- SnZrGe2O7 (C2): HSE06 atomic volume 13.8 Å^3/atom
- LaNi2 (Fd-3m, No. 227), in the LaRh2 lattice: MACE-MPA-0 (machine-learned potential) (remark: without LO-TO splitting) maximum zone-center phonon frequency (no LO-TO splitting) 114 cm-1
- Rb2LuGaBr3Cl3 (P1, No. 1): HSE06 calculated E_g 4.59 eV
- YB (Cmcm, No. 63): LDA density of states within about 0.2 eV of the Fermi energy 0.669 states/eV per atom, Fermi-surface average of v_F 4.058 10⁵ m/s
- LaFe2Ga2 (I4/mmm, No. 139): HSE06 density of states within about 0.2 eV of the Fermi energy 0.597 states/eV per atom, near-E_F spin polarization -11.03 %, largest atomic spin magnetic moment 3.364 μB
- Pb4CdSnS6 (P-3m1, No. 164): r²SCAN softest optical mode frequency at q = 0 (negative if unstable) 19.95 cm-1
- AuGaTe2 (I-42d, No. 122), in the AuAlTe2 lattice: HSE06 calculated E_g 0.26 eV
- tetragonal perovskite BaPbO3, ε_biax = +1% in the (100) plane: HSE06 calculated E_g 0.38 eV
- InAl4N5 (R-3m), at 4 GPa: HSE06 calculated smallest valence-to-conduction band gap at the same k-point 4.755 eV [measured: Al0.8In0.2N (alloy, P63mc): band gap = 4.44 eV (film, in the basal plane, 300 K, spectroscopic ellipsometry)]
- LaCuAl2Ga (I4mm, No. 107), ε_biax = -1.5% in the (001) plane: HSE06 atomic volume 19.2 Å^3/atom
- La2Y2PSbBi2 (P2/m, No. 10), +2.4% (100) biaxial strain, out-of-plane dimension fixed: LDA density of states within about 0.2 eV of the Fermi energy 0.166 states/eV per atom, strain energy 15.12 meV/atom, average in-plane normal stress (+ tensile, − compressive) 3.279 GPa
- Pb5ZnS5Te (Cm, No. 8): HSE06 atomic volume 28.1 Å^3/atom
- TaZnGa2 (P4/mmm, No. 123): HSE06 calculated E_g 0.00 eV
- BeHgZnTe3 (Imm2, No. 44): GAM (remark: without LO-TO splitting) maximum zone-center phonon frequency (no LO-TO splitting) 415 cm-1
- CuCdAlS3 (Cm, No. 8), +2% (001) biaxial strain, out-of-plane dimension fixed: r²SCAN strain energy 8.274 meV/atom, average in-plane normal stress (+ tensile, − compressive) 3.091 GPa
- Ca2ZrSnN4 (P2/m, No. 10), P = 4 GPa: MACE-MPA-0 (machine-learned potential) (remark: without LO-TO splitting) maximum zone-center phonon frequency (no LO-TO splitting) 581 cm-1
- Rb2AuCuSe2 (C2/m, No. 12): HSE06 calculated smallest valence-to-conduction band gap at the same k-point 2.422 eV
- YScCS (R3m, No. 160): PET-OMat-S (machine-learned potential) formation enthalpy -1.32 eV/atom
- LaIr2In2 (I4/mmm, No. 139): PBEsol direction-averaged Drude plasma frequency 4.206 eV, ħω_p,ab 3.415 eV, free-carrier plasma energy in the c direction 5.454 eV, orientationally averaged ρλ figure of merit 15.47 10⁻¹⁶ Ω m², basal-plane ρλ 22.73 10⁻¹⁶ Ω m², c-axis resistivity scaling figure of merit (ρ_0λ) 9.441 10⁻¹⁶ Ω m²
- La4SiSeS2 (P2/m, No. 10): HSE06 (remark: doubtful: it includes the strain energy of another functional's geometry) formation enthalpy -1.97 eV/atom
- VWSe2Te2 (P3m1, No. 156): rVV10 magnetic moment 0.15 μB per atom
- ZrV2TaN4 (P2/m, No. 10): PBEsol (remark: without LO-TO splitting) maximum zone-center phonon frequency (no LO-TO splitting) 596 cm-1
- BaAu2SnSe4 (I222): PET-OMat-S (machine-learned potential) softest optical mode frequency at q = 0 (negative if unstable) 22.40 cm-1
- Zr3ScCd4 (I4mm, No. 107), in the Zr3ScAu4 lattice: r²SCAN softest optical mode frequency at q = 0 (negative if unstable) 58.11 cm-1
- MgSeO (P213, No. 198): MS2 calculated E_g 1.85 eV
- HfSnO4 (Cmmm, No. 65): LDA (remark: doubtful: it includes the strain energy of another functional's geometry) formation enthalpy -2.95 eV/atom
- V3CoIr2 (C2/m, No. 12): MACE-MPA-0 (machine-learned potential) Debye temperature from elastic wave velocities 393.8 K
- SbS2 (P21, No. 4), in the AsS2 lattice: r²SCAN+D3(BJ) average nearest-neighbor distance 2.316 Å, average distance from the Sb site to its 3 nearest neighbors 2.553 Å
- BaIn4GeSi2 (P4/mmm, No. 123): PET-OMat-S (machine-learned potential) (remark: doubtful: it relaxed to a cell whose proportions differ from the given one's by over 8%) softest optical mode frequency at q = 0 (negative if unstable) 38.50 cm-1
- In2AlAs3 (P63mc, No. 186): r²SCAN softest optical mode frequency at q = 0 (negative if unstable) 31.04 cm-1, κ_l,avg (300 K) 18.77 W/(m K), lattice thermal conductivity κ_⊥ (normal to c) at room temperature 21.30 W/(m K), lattice thermal conductivity κ_L along c at room temperature 13.70 W/(m K), κ_l,avg (300 K, no isotope scattering) 18.79 W/(m K)
- CdGe2I6 (C2/m, No. 12): vdW-DF-C09 formation enthalpy -1.05 eV/atom
- Mg2Zn3S2Te3 (R3m, No. 160): PBEsol atomic volume 25.9 Å^3/atom